| Compound | Space group | System | experiment | Method | Remark | Result |
|---|---|---|---|---|---|---|
| ordered In0.5Al0.5As0.25Sb0.75 | Pmm2, No. 25 | - | - | DFT-PBE | without LO-TO splitting | top zone-centre optical mode 317 cm^-1 |
| ordered Ga0.5In0.5As0.5Sb0.5 | R3m, No. 160 | - | - | SCAN | - | volume per atom 28.3 Å³/atom |
| zinc blende ZnS | F-43m, No. 216 | - | Poisson's ratio 0.318 (isotropic average of measured elastic constants), longitudinal speed of sound 5.51 km/s (β), transverse speed of sound 2.56 km/s (sphalerite), Debye temperature 315 K (zincblende) | BLYP | - | Poisson's ratio from the Hill-averaged bulk and shear moduli 0.271; polycrystalline P-wave velocity 5.259 km/s; polycrystalline transverse sound velocity 2.946 km/s; Debye temperature (elastic) 352.2 K |
| LuGa2AlO6 | R3, No. 146 | - | - | MS2 | - | electron effective mass m* 0.31 m_e |
| high quartz (silicon dioxide) | - | -0.8% biaxial strain parallel to (10-10) | SiO2 (amorphous): electron mass 0.5 m_e (film, tunnelling effective mass, thermally grown thin oxide, Fowler-Nordheim tunnelling) | GLLB-SC | - | electron effective mass m* 0.56 m_e |
| PbGeO4 | Cmmm, No. 65 | - | - | DFT-PBE | - | formation energy per atom -1.09 eV atom⁻¹ |
| NaCsGeCl6 | F-43m, No. 216 | +1.6% biaxial (110) strain at constant perpendicular cell length | - | HSE06@PBE | - | calculated E_gap 2.80 eV |
| strontium sulphide | Fm-3m, No. 225 | at the lattice parameters of SrSe | unstrained SrS (Fm-3m): band gap 4.1 eV | DFT-PBE | - | calculated E_gap 2.69 eV |
| ordered Hf0.75Ti0.25N | R-3m, No. 166 | - | - | LAK | - | density of electronic states g(E) within roughly 0.2 eV on either side of the Fermi level 0.300 states/eV per atom |
| Co2NF | R3m | - | - | rev-vdW-DF2 | - | volume per atom 11.0 Å³/atom |
| MnFe4Pd2Ni3 | P4mm | +2.25% uniaxial strain along [100] | - | DFT-PBE | - | net spin moment 1.76 μB per atom |
| ZrHf2SiO8 | Imm2, No. 44 | - | - | PET-OMat-S (machine-learned potential) | - | volume per atom 11.6 Å³/atom |
| Ge3Si13 | Cm | +1.6% biaxial strain in the (001) plane, other dimensions held | - | HSE06@PBE | - | calculated E_gap 1.04 eV |
| calcium fluoride | Fm-3m, No. 225 | - | volume 13.59 Å³/atom (diffraction) | PW91 | - | volume per atom 13.9 Å³/atom |
| MnVSi2 | P21, No. 4 | - | - | MACE-MPA-0 (machine-learned potential) | - | formation energy per atom -0.44 eV atom⁻¹ |
| magnesium metasilicate ilmenite | - | - | volume 8.75 Å³/atom (diffraction) | DFT (LDA) | - | volume per atom 8.6 Å³/atom |
| ordered Sn1.5Ge0.5SiN4 | Imm2, No. 44 | +1.12% [001]/[010] shear strain | - | DFT (LDA) | - | electron effective mass m* 0.19 m_e |
| AgNiSn2 | P-3m1, No. 164 | - | - | SevenNet-0 (machine-learned potential) | - | C44 29.78 GPa; Poisson's ratio from the Hill-averaged bulk and shear moduli 0.385; polycrystalline P-wave velocity 3.722 km/s; polycrystalline transverse sound velocity 1.612 km/s; Debye temperature (elastic) 198.2 K |
| germanium monoselenide | - | sheet | - | PW91 | - | hole effective mass (harmonic mean over directions) 0.216 m_e |
| CaMgAsCl | Pmm2, No. 25 | - | - | DFT (LDA) | - | formation energy per atom -1.51 eV atom⁻¹ |
| H3TeCCl3 | P21/c, No. 14 | uniaxial [010] strain of +2%, laterally clamped | - | r²SCAN+D3(BJ) | - | avg. NN distance rNN 1.751 Å; shortest center-to-vertex distance in the Cl coordination polyhedron 2.382 Å; distance from chlorine to the furthest atom in its first coordination sphere 2.941 Å |
| PbGeSi4N8 | Pm, No. 6 | - | - | HSE06@PBE | - | calculated E_gap 2.69 eV |
| cubic perovskite SrNbO3 | Pm-3m, No. 221 | - | SrNbO3 (Pnma): volume 13.07 Å³/atom (diffraction) | DFT-PBEsol | - | volume per atom 12.9 Å³/atom |
| MnZrPTe2 | - | sheet | - | DFT (LDA) | - | density of electronic states g(E) within roughly 0.2 eV on either side of the Fermi level 0.448 states/eV per atom; DOS spin polarization near EF -67.56 %; largest local spin magnetic moment μ_spin 2.070 Bohr magnetons |
| InTe | P63/mmc | +1.5% uniaxial strain along [11-20], other dimensions held | - | r²SCAN+rVV10 | without LO-TO splitting | top zone-centre optical mode 204 cm^-1 |
| orthorhombic perovskite TiFeO3 | - | +2% biaxial strain parallel to (100) | - | revPBE | not the ground state | calculated E_gap 0.00 eV |
| Zn2NCl | P3m1 | +2% biaxial strain in the (0001) plane | - | SevenNet-0+D3(BJ) (machine-learned potential) | - | energy difference ΔE with respect to the unstrained lattice 7.931 meV atom⁻¹; avg. in-plane stress (+ = tension) 3.614 GPa |
| Fe3Co2Ni7 | P-4m2, No. 115 | - | - | MACE-MPA-0 (machine-learned potential) | - | formation energy per atom -0.07 eV atom⁻¹ |
| Ti4V3Mn5 | Amm2, No. 38 | - | - | DFT-PBE | - | formation energy per atom -0.23 eV atom⁻¹ |
| Ge2Sc2Te5 | Cm | - | - | DFT-PBE | - | calculated E_gap 0.71 eV |
| Mg2PBr | - | sheet | - | LAK | without LO-TO splitting | top zone-centre optical mode 448 cm^-1 |
| ordered Mg0.5Zn0.5O | P3m1, No. 156 | - | - | DFT (r2SCAN) | doubtful: it includes the strain energy of another functional's geometry | formation energy per atom -2.30 eV atom⁻¹ |